CuAu-ordered Ga2SbAs by HSE06 hybrid DFT → computed smallest direct gap 0.66 eV, computed fundamental gap including spin–orbit effects 0.46 eV [experimental value: GaAs0.5Sb0.5 (alloy, F-43m): band gap 0.81 eV]
skippenite (Bi2TeSe2) by HSE06 hybrid DFT → computed smallest direct gap 1.01 eV, computed fundamental gap including spin–orbit effects 0.12 eV [experimental value: Bi2TeSe2 (alloy, R-3m): band gap 0.25 eV (ARPES at 10-80 K)]
Pb2SbI (R-3m) by r2SCANh → computed smallest direct gap 0.49 eV, density ρ 7.57 g/cm^3, formation energy with respect to competing phases -20 meV per atom
MgAg2GeTe4 (I-42m, no. 121) by HSE06 hybrid DFT → computed smallest direct gap 0.77 eV, computed fundamental gap including spin–orbit effects 0.54 eV
alpha-osmium tetraphosphide (P21/c, no. 14) by HSE06 hybrid DFT → computed smallest direct gap 1.72 eV, computed fundamental gap including spin–orbit effects 1.25 eV [experimental value: band gap 0.4 eV (r, CdP4 type, powder, 300 to 500 K, thermal gap, twice the resistivity activation energy, resistivity vs temperature); OsP4 (h, triclinic, P-1): band gap 0.6 eV (powder, 450 to 500 K, thermal gap, twice the resistivity activation energy, resistivity vs temperature)]
In3AlO6 (R-3) by HSE06 hybrid DFT → computed smallest direct gap 3.53 eV, computed fundamental gap including spin–orbit effects 3.39 eV
WZrO4 (I41/amd, no. 141) by r2SCAN+U → computed smallest direct gap 3.07 eV, computed fundamental gap including spin–orbit effects 2.74 eV
Mg2BiO4 (P2221, no. 17) by HSE06 hybrid DFT → computed smallest direct gap 2.02 eV
TcBi17Y6O36 (P1, no. 1) by HSEsol → computed smallest direct gap 2.69 eV, density ρ 7.87 g/cm^3, formation energy with respect to competing phases 114 meV per atom
lithium nitrate (LiNO3) (R-3c, no. 167), NM calculation by r2SCANh → computed smallest direct gap 5.17 eV, density ρ 2.44 g/cm^3 [experimental value: LiNO3 (hexagonal, R-3c): density 2.38 g/cm³]
Sn2Cs2O3 (Pnma, no. 62) by HSE06 hybrid DFT → computed smallest direct gap 3.43 eV, computed fundamental gap including spin–orbit effects 3.41 eV
ZnIn2SnAs4 (I-42m) by HSE06 hybrid DFT → computed smallest direct gap 0.49 eV, computed fundamental gap including spin–orbit effects 0.37 eV
CaTl2Se2 (R-3m, no. 166) by HSE06 hybrid DFT → computed smallest direct gap 1.69 eV
SnPbTeSe (R3m, no. 160) by HSE06 hybrid DFT → computed smallest direct gap 0.41 eV, computed fundamental gap including spin–orbit effects 0.00 eV
V6RuBiSr4O22 (P1, no. 1) by HSE06 hybrid DFT → computed smallest direct gap 2.05 eV
MoSc2O6 (P321, no. 150) by HSE06 hybrid DFT → computed smallest direct gap 3.79 eV, computed fundamental gap including spin–orbit effects 3.67 eV
Sr4LiB3N6 (Im-3m, no. 229) by HSE06 hybrid DFT → computed smallest direct gap 4.17 eV, computed fundamental gap including spin–orbit effects 3.21 eV
InHg2AgSe4 (Cm, no. 8) by HSEsol → computed smallest direct gap 0.14 eV, density ρ 7.03 g/cm^3, formation energy with respect to competing phases 20 meV per atom
4H-silicon carbide by HSEsol → computed smallest direct gap 4.33 eV, density ρ 3.27 g/cm^3, formation energy with respect to competing phases -312 meV per atom [experimental value: density 3.19 g/cm³ (4-layer polytype, ceramic, sintered, mixed 4H/6H, powder with 0.22 wt% O); SiC (3C, F-43m): smallest direct gap 6.0 eV (298 K)]
GaInAg2O4 (P-3m1, no. 164) by HSE06 hybrid DFT → computed smallest direct gap 2.78 eV, computed fundamental gap including spin–orbit effects 1.76 eV
SnSr4O6 (R-3c, no. 167) by r2SCAN meta-GGA → computed smallest direct gap 3.76 eV
Cd3SeS2 (Fdd2, no. 43) by HSE06 hybrid DFT → computed smallest direct gap 1.86 eV, computed fundamental gap including spin–orbit effects 1.79 eV
SnHgMgSe4 (I-4, no. 82) by HSE06 hybrid DFT → computed smallest direct gap 1.70 eV, computed fundamental gap including spin–orbit effects 1.57 eV
RaTiO3 (R3m) by HSE06 hybrid DFT → computed smallest direct gap 4.91 eV, computed fundamental gap including spin–orbit effects 4.53 eV, density ρ 7.74 g/cm^3, formation energy with respect to competing phases 11 meV per atom